## LaVO2S (space group P4/mmm)
SevenNet-l3i5 (machine-learned potential) results
softest optical mode frequency at q = 0 (negative if unstable): -163.1 cm⁻¹

## RuNi2Ga (space group Fm-3m)
DFT (PBEsol) results
average DOS within approximately ±0.2 eV of the Fermi level: 1.489 states/eV per atom
Fermi velocity averaged over the Fermi surface: 1.548 10⁵ m/s
spin polarization ratio near the Fermi energy: -44.74 %
largest atomic spin magnetic moment: 0.689 μ_B

## ordered MgSn0.5Ge0.5O3 (space group R3)
DFT (PBEsol) results
softest optical mode frequency at q = 0 (negative if unstable): 202.2 cm⁻¹

## ordered Na0.5Li0.5TaO2 (space group P-3m1), -0.8% (0001) biaxial strain
DFT (PBEsol) results
average volume per atom: 10.0 Å³/atom

## ZrPtSe4 (space group P2/m), uniaxial strain ∥ [100]: -1.5%
PBE0 results
calculated E_g: 0.93 eV

## WCo3PtNi3 (space group P-4m2)
r2SCAN meta-GGA results
lattice parameter a: 3.651 Å
c lattice constant: 7.121 Å
density: 12.80 g/cm³
nearest-neighbor distance averaged over all atoms: 2.537 Å
minimum distance from W to its nearest neighbors: 2.523 Å
longest W–X distance (X = first-shell neighbor): 2.581 Å

## Ta6Cr7 (space group R-3m)
DFT-LDA results
calculated E_g: 0.00 eV

## Li2TaNbO6 (space group R3), +2.25% biaxial strain in the (0001) plane
HSE06@PBE results
calculated minimum direct energy gap: 5.405 eV

## Sr2BiTaO6 (space group P4/mmm)
r2SCAN meta-GGA results
density: 7.183 g/cm³
nearest-neighbor distance averaged over all atoms: 2.231 Å
lattice parameter a: 4.242 Å
c lattice constant: 8.494 Å
⟨d⟩ from the Bi site to its 6 NNs: 2.190 Å

## tetragonal perovskite SrRuO3 (space group I4/mcm), uniaxial strain ∥ [100]: +1.2%
MACE-MPA-0 (machine-learned potential) results
strain energy: 0.725 meV per atom
σ (uniaxial, tension positive): 1.558 GPa

## Mn2Fe2PtNi5 (space group P4mm), uniaxial strain ∥ [001]: -1%
DFT (PBE) results
mean lateral strain ε_lat: 0.450 %

## Sc4AlN5 (space group R-3m)
DFT (PBE) results
Hill shear modulus: 145.7 GPa
Young's modulus E in the Hill approximation: 353.6 GPa
elastic stiffness coefficient c11: 412.3 GPa
elastic stiffness coefficient c12: 115.2 GPa
elastic stiffness coefficient c13: 88.06 GPa

## Hg2Zn5STe6 (space group R3m)
DFT (PBE) results
average volume per atom: 30.1 Å³/atom

## corundum-type In2O3, +1% (10-10) biaxial strain
DFT (PBE) results
average volume per atom: 13.4 Å³/atom
expt.: unstrained In2O3 (R-3c): volume 12.61 Å³/atom (diffraction)

## NdNi2Sb2 (space group P4/nmm)
DFT (PBE) results
lattice parameter a: 4.475 Å
c lattice constant: 10.01 Å

## ordered SnS1.25Se0.75 (space group P3m1), -3% (0001) biaxial strain
MACE-MPA-0+D3(BJ) (machine-learned potential) results
average volume per atom: 22.6 Å³/atom

## bct Sn (space group I4/mmm)
DFT (PBE) results
average DOS within approximately ±0.2 eV of the Fermi level: 0.572 states/eV per atom
Fermi velocity averaged over the Fermi surface: 14.65 10⁵ m/s
Hill shear modulus: 9.72 GPa
Young's modulus E in the Hill approximation: 27.22 GPa
elastic stiffness coefficient c11: 48.92 GPa
elastic stiffness coefficient c12: 41.85 GPa
expt.: Sn (I41/amd): shear modulus 17.2 GPa, Young's modulus 44.3 GPa (tensile)

## MnCo2Ge (space group Fm-3m)
DFT (PBEsol) results
ΔH_f: -0.26 eV atom⁻¹
expt.: formation enthalpy -127 kJ/mol (give or take 0.031, at 298 K, by direct synthesis calorimetry)

## R8 Si, -0.5% (0001) biaxial strain
SCC-DFTB (tight binding) results
remark: without LO-TO splitting
highest-frequency Γ mode without LO–TO splitting: 488 cm⁻¹
expt.: unstrained Si (Fd-3m): highest zone-centre phonon 523 cm⁻¹ (298 K, Raman scattering)

## Li2AgCl3 (space group C2/m)
SevenNet-0+D3(BJ) (machine-learned potential) results
Hill shear modulus: 16.13 GPa
Young's modulus E in the Hill approximation: 43.25 GPa
Poisson's ratio (Hill): 0.341
aggregate compressional wave velocity V_P: 4.359 km s⁻¹
polycrystalline transverse sound velocity: 2.141 km s⁻¹
Debye temperature Θ_D from the average sound velocity: 273.4 K

## Ge6SSe2Te3 (space group C2/m), under an applied pressure of 3 GPa
DFT (PBEsol) results
remark: doubtful: the gap is so narrow that the bands may be crossed or inverted
calculated minimum direct energy gap: 0.031 eV

## Mn2Fe2Co10NiPd (space group I4/mmm), +2% (001) biaxial strain
DFT (PBEsol) results
lattice parameter a: 5.085 Å
c lattice constant: 13.57 Å
density: 9.239 g/cm³
nearest-neighbor distance averaged over all atoms: 2.452 Å
minimum distance from Mn to its nearest neighbors: 2.434 Å
longest Mn–X distance (X = first-shell neighbor): 2.543 Å

## FePtPdNi (space group Pmm2), +3.6% (001) biaxial strain
DFT (PBE) results
lattice parameter a: 3.892 Å
lattice parameter b: 3.947 Å
c lattice constant: 10.94 Å
density: 12.34 g/cm³
nearest-neighbor distance averaged over all atoms: 2.633 Å
minimum distance from Ni to its nearest neighbors: 2.562 Å

## Bi2BrICl4, sheet
DFT (PBEsol) results
calculated minimum direct energy gap: 3.120 eV

## ordered Hf0.5Zr0.5NBr, 2D sheet
r2SCAN meta-GGA results
orientationally averaged effective hole mass (harmonic average): 1.471 m₀

## Sb2Se2Te (space group R-3m), +2% (0001) biaxial strain
HSE06 hybrid DFT results
calculated E_g: 0.38 eV

## GaAlP2 (space group R3m), +1.5% biaxial strain in the (0001) plane
DFT (PBEsol) results
remark: without LO-TO splitting
highest-frequency Γ mode without LO–TO splitting: 424 cm⁻¹

## AlCu (space group R-3m), ε_biax = +2.4% in the (10-10) plane, all other strains zero
PET-MAD-S 1.6 (machine-learned potential) results
strain energy: 11.68 meV per atom
average in-plane stress (tensile positive): 5.518 GPa

## Ga2Al2GeO8 (space group C2/m), uniaxial [001] strain of +2%, laterally clamped
DFT (PBE) results
calculated E_g: 2.80 eV

## InBPSb (space group Pmm2)
DFT-LDA results
remark: without LO-TO splitting
highest-frequency Γ mode without LO–TO splitting: 788 cm⁻¹

## ordered In0.25Ga0.625Al0.125P (space group P3m1), uniaxial strain ∥ [1-100]: +1%
PET-OMAD-S (machine-learned potential) results
average volume per atom: 21.6 Å³/atom

## NbVSe4 (space group P-6m2), keeping the NbVS4 lattice
PBE+D3(BJ) results
nearest-neighbor distance averaged over all atoms: 2.490 Å
⟨d⟩ from the Se site to its 3 NNs: 2.490 Å